Computed values

We ran r²SCAN+rVV10 on Sn substituting for In (site 1 of 4) in In4P3As in P1 (sublattice concentration 1/16) and found that its computed largest eigenvalue gap in the neighborhood of the Fermi level is 0.587 eV and its computed occupied-unoccupied gap is 0.000 eV.

When a neutral vacancy on the Te sublattice (site 5 of 6) in Cd5HgTe6 in P3m1 (36 atoms per supercell) is calculated with DFT (PBE), the average displacement of first-nearest-neighbor atoms away from the defect site is -0.084 Å and the largest host-atom relaxation distance is 1.303 Å.

When the (010) surface of FeB4 in Pnnm (7.9 Å film) is calculated with DFT (PBE), the workfunction is 5.8 eV.

We ran DFT (PBE) on Cd2Zn3S4Se in R3m (remark: doubtful: it includes the strain energy of another functional's geometry) and found that its formation energy is -0.7 eV/atom.

We ran PBE+D3(BJ) on Mg2ZnSi3N6 in Cm and found that its computed VBM–CBM gap is 1.3 eV.

We ran DFT (PBEsol) on Fe substituting for Mo (site 1 of 2) in WMo3S8 in Imm2 (sublattice concentration 1/6) and found that its total spin magnetic moment of the cell is 2 Bohr magnetons and its largest single-site spin moment (m_max) is 1.935 Bohr magnetons.

When Ni2GaAs in Pmn21 is calculated with DFT (PBE), the formation energy is -0.3 eV/atom.

When Pb substituting for Ga in A15 Nb3Ga (sublattice concentration 1/8) is calculated with rev-vdW-DF2, the N(E) within ~0.4 eV of EF is 1.234 states/eV per atom.

When KNaAg4S3 in Cm is calculated with DFT (r2SCAN), the mixing enthalpy with respect to C2/m K2Ag4S3 and C2/m Na2Ag4S3 is 10.50 meV atom⁻¹.

We ran SevenNet-l3i5 (machine-learned potential) on a neutral vacancy on the Ni sublattice in CoNi2Si6 in Immm (36-atom simulation cell, with respect to the elemental phases) and found that its defect formation enthalpy ΔHf is 1.4 eV.

When neutral In on the Al site in Cu2InAlO4 in P-3m1 (32 atoms per supercell) is calculated with DFT (PBEsol), the average displacement of first-nearest-neighbor atoms away from the defect site is 0.154 Å and the largest host-atom relaxation distance is 0.159 Å.

When a neutral Nb-on-Ru antisite in Ti2TaNbRu4 in P4/mmm (32-atom cell) is calculated with DFT (PBE) (remark: doubtful), the N(E) within ~0.4 eV of EF is 0.622 states/eV per atom.

We ran hybrid DFT (HSE06) on a neutral vacancy on the O sublattice (site 2 of 3) in alumina in R3m (35 atoms per supercell) and found that its computed largest eigenvalue gap in the neighborhood of the Fermi level is 4.388 eV and its computed occupied-unoccupied gap is 4.388 eV. When undoped Al2O3 (α (corundum), R-3c) is measured, the band gap is 9.0 eV (approximate value).

When Mo substituting for Sb in Na3SbSeS3 in R3m (sublattice concentration 1/4) is calculated with DFT (r2SCAN), the energy of substitution is -0.6 eV.

When a (11-20)-oriented Zn5SSe2Te2 surface in R3m (slab thickness = 6.1 Å) is calculated with AM05, the electron affinity is 3.3 eV.

When the (001) surface of W2Mo in Fmmm (20.0 Å film) is calculated with PW91, the computed VBM–CBM gap is 0.0 eV.

When TaMoS4 in Cm is calculated with PBE+D3(BJ), the volume is 18 Å³ per atom.

We ran DFT (PBE) on a (11-20)-oriented BaAu2 surface in P6/mmm (slab thickness = 4.8 Å) (remark: doubtful) and found that its N(E) within ~0.2 eV of EF is 0.312 states/eV per atom.

When Pb2LaPO6 in Fm-3m is calculated with MACE-MPA-0 (machine-learned potential), the formation energy is -2.1 eV/atom.

When Ti2GeO6 in C2 is calculated with DFT (PBEsol), the formation energy is -2.6 eV/atom.

We ran DFT (LDA) on a (010)-oriented ZrTiSi2 surface in P21/m (slab thickness = 3.7 Å) and found that its mean nearest-neighbor separation is 2.501 Å, its height difference between the highest and lowest nuclei in the film is 2.065 Å and its closest atom–atom distance is 2.364 Å.

When RhNiPb4 in I422 is calculated with DFT (r2SCAN), the N(E) within ~0.4 eV of EF is 0.591 states/eV per atom.

We ran DFT (r2SCAN) on P substituting for O (next to 2 Al and 2 Sc) in scandium aluminate in R32 (sublattice concentration 1/24) and found that its total spin magnetic moment of the cell is 1 Bohr magnetons and its largest single-site spin moment (m_max) is 0.337 Bohr magnetons.

We ran DFT (PBE) on a (100)-oriented NbCo2SbS2 surface in Pmn21 (slab thickness = 7.2 Å) (remark: doubtful: it includes the strain energy of another functional's geometry) and found that its surface energy is 0.0 J m-2.

When the (010) surface of Nb2AsP in Imm2 (3.4 Å film) is calculated with DFT (PBE), the electron affinity is 4.8 eV.

When a (100)-oriented TiMo6 surface in C2/m (slab thickness = 8.9 Å) is calculated with EAM (force field), the surface energy is 2.5 J m-2.

When a free-standing 2D crystal of tungsten disulfide in P63/mmc (1L) is calculated with hybrid DFT (HSE06), the computed VBM–CBM gap is 2.4 eV. In the lab, WS2 (single layer 1H, P63/mmc) shows a band gap of 2.4 eV (monolayer, film).

We ran DFT (PBE) on the (001) surface of karrooite (MgTi2O5) in Cmcm (15.2 Å film) and found that its electron affinity is 3.9 eV.

We ran DFT (r2SCAN) on a (010)-oriented TiPtSi2 surface in Pmc21 (slab thickness = 9.4 Å) and found that its surface energy is 1.4 J m-2.

When a neutral vacancy on the Se sublattice in a sheet of GeSSe (supercell of 36 atoms at an in-plane biaxial strain of -1%) is calculated with DFT (LDA), the largest single-site spin moment (m_max) is 0.000 Bohr magnetons.

When neutral Pt on the Pd site in Pt2Pd in P-3m1 (27-atom cell, Pd-rich growth conditions) is calculated with MACE-MPA-0 (machine-learned potential), the defect formation enthalpy ΔHf is 0.1 eV.

When the (110) surface of zinc-blende InP in F-43m (12.5 Å film) is calculated with DFT (LDA) (remark: doubtful: it includes the strain energy of another functional's geometry), the surface energy is 0.8 J m-2. Measurements on the (110) surface of InP (F-43m) find a surface energy of 0.86 J/m² (single crystal, (110) face, indentation bend fracture).